First-principles data

Q: What does HISS give for C34H44 (space group P-1, no. 2)?
A: The computed band gap is 2.3 eV.

Task: estimate the LDA result for TiPt3Cu2 (space group Cmmm, no. 65).
Answer: volume 13 Å^3/atom

Q: What does r2SCAN give for TiMnCrO6 (space group P312, no. 149) (+1.2% shear strain between [0001] and [1-100]) (remark: not the ground state; doubtful: the cells may differ in a second way, such as a distortion that only some of them made, so their differences needn't come from the stated change)?
A: The E_strained − E_unstrained is -3.193 meV/atom and the τ is 0.260 GPa.

Task: estimate the PBEsol result for Cu3AgCd2Si2S8 (space group C2, no. 5).
Answer: electron effective mass 0.17 m_0

Q: What does rev-vdW-DF2 give for HfNbSnS6 (space group Cm, no. 8)?
A: The ΔEf is -1.1 eV per atom.

Task: estimate the PBEsol result for Mo3Pt5 (space group Pbam, no. 55).
Answer: volume 15 Å^3/atom

Task: estimate the HSE06 result for K2PbGe2Te4 (space group C2/m).
Answer: computed Eg (direct) 1.366 eV

Q: What does PET-OMat-S (machine-learned potential) give for MnCo3Al2 (space group P-3m1) (+1.5% uniaxial strain along [0001])?
A: The E_strained − E_unstrained is 2.539 meV/atom and the tension-positive uniaxial stress is 4.604 GPa.

Task: estimate the PBEsol result for Ti2CoCu (space group I4/mmm, no. 139).
Answer: ΔEf -0.1 eV per atom

Task: estimate the r2SCAN result for LaSn (space group Pm-3m, no. 221).
Answer: volume 31 Å^3/atom

Q: What does optB86b-vdW give for Nb7Mo (space group P4/mmm) (-0.75% biaxial strain in the (110) plane)?
A: The DOS near EF (about ±0.2 eV) is 1.292 states/eV per atom.

Task: estimate the PBEsol result for Ti2RuNi2Ga5 (space group P4/mmm, no. 123).
Answer: volume 14 Å^3/atom

Q: What does PET-OMat-S (machine-learned potential) give for Ti2NbCo6Ni3 (space group R3m) (+0.5% biaxial strain in the (11-20) plane)?
A: The E_strained − E_unstrained is 0.646 meV/atom and the mean in-plane stress σ∥ (positive = tensile) is 1.744 GPa.

Task: estimate the r2SCAN result for BaTaRhO6 (space group P312, no. 149).
Answer: elastic stiffness coefficient c44 29.99 GPa, highest spin moment of any atom 1.097 Bohr magnetons, Hill-averaged Poisson ratio 0.342, isotropic aggregate VP 4.758 km s⁻¹, speed of sound (shear waves, polycrystal) 2.331 km s⁻¹ and ΘD (elastic) 313.2 K

Task: estimate the r2SCAN result for Ta2SnSe4 (space group Imm2, no. 44) (+1.2% biaxial strain in the (100) plane).
Answer: maximum distance from Sn to its first-shell neighbors 3.443 angstrom and strain component in the direction normal to (100) -0.375 %

Task: estimate the LDA result for Ta5Au3 (space group P4/mmm, no. 123).
Answer: ΔEf -0.1 eV per atom

Q: What does r²SCAN+D3(BJ) give for Nb2Re2S7Te (space group Pm, no. 6)?
A: The bulk modulus B0 is 54 GPa.

Task: estimate the r2SCAN result for Sn2Ge2Pb3 (space group R3m, no. 160).
Answer: volume 34 Å^3/atom

Q: What does PBEsol give for CoPd3Ni4 (space group I4/mmm)?
A: The elastic stiffness coefficient c44 is 126.8 GPa, the Hill-averaged Poisson ratio is 0.314, the isotropic aggregate VP is 5.662 km s⁻¹, the speed of sound (shear waves, polycrystal) is 2.950 km s⁻¹ and the ΘD (elastic) is 428.1 K.

In experiments on UAsSb (P4/nmm), the volume is 24.32 Å³/atom (diffraction).
Q: What does PBEsol give for UAsSb (space group P4/nmm, no. 129)?
A: The volume is 23 Å^3/atom.

Q: What does evGW0@r²SCAN give for AuNCO (space group Pm, no. 6)?
A: The computed band gap is 1.4 eV.

Task: estimate the r2SCAN result for Hg4S3Te (space group Pm, no. 6).
Answer: volume 28 Å^3/atom

Task: estimate the LDA result for In2Ga2ZnCuO8 (space group Pm, no. 6) (+2% uniaxial strain along [010]).
Answer: DOS near EF (about ±0.4 eV) 0.170 states/eV per atom, spin polarization near the Fermi level -69.47 % and highest spin moment of any atom 0.579 Bohr magnetons

Task: estimate the LDA result for Mg6S3SeTe2 (space group Cm) (remark: doubtful: it includes the strain energy of another functional's geometry).
Answer: ΔEf -1.2 eV per atom

Q: What does r2SCAN give for Hf3Zr2In3 (space group Immm, no. 71)?
A: The bulk modulus B0 is 106 GPa.

Q: What does r2SCAN give for wurtz-stannite MgCu2SiS4 (+1.5% biaxial strain in the (100) plane)?
A: The harmonic mean of the directional hole effective masses is 0.958 m_0, the E_strained − E_unstrained is 3.047 meV/atom and the mean in-plane stress σ∥ (positive = tensile) is 1.881 GPa.

Q: What does SOGGA11 give for Pd3InSn2 (space group P-6m2, no. 187)?
A: The bulk modulus B0 is 102 GPa.

Q: What does r2SCAN give for Zn2AlBiO6 (space group R3, no. 146)?
A: The electron effective mass is 0.25 m_0.

Task: estimate the v2-sregTM result for W3MoCu2Co10 (space group P4/mmm, no. 123) (at 7.5 GPa).
Answer: DOS near EF (about ±0.4 eV) 0.783 states/eV per atom and spin polarization near the Fermi level -11.53 %

Task: estimate the r2SCAN result for Rh5Pt4 (space group I4/mmm, no. 139) (+0.75% uniaxial strain along [110]).
Answer: cell length a 8.229 angstrom, unit-cell edge length c 3.853 angstrom, ρ 16.48 g cm⁻³, average nearest-neighbour interatomic distance 2.704 angstrom, minimum first-shell coordination distance d_min of Rh 2.670 angstrom and maximum distance from Rh to its first-shell neighbors 2.779 angstrom

Q: What does r2SCAN give for GeSb2Se2Te2 (space group R-3m, no. 166) (at 0.5 GPa)?
A: The cell length a is 4.142 angstrom, the unit-cell edge length c is 37.59 angstrom, the ρ is 6.505 g cm⁻³, the average nearest-neighbour interatomic distance is 2.889 angstrom, the minimum first-shell coordination distance d_min of Se is 2.879 angstrom and the maximum distance from Se to its first-shell neighbors is 3.167 angstrom.

Task: estimate the r²SCAN+rVV10 result for SnSe2 (space group P63/mmc, no. 194) (remark: doubtful).
Answer: DOS near EF (about ±0.2 eV) 0.301 states/eV per atom and energy relative to the I4/mcm phase 53.22 meV/atom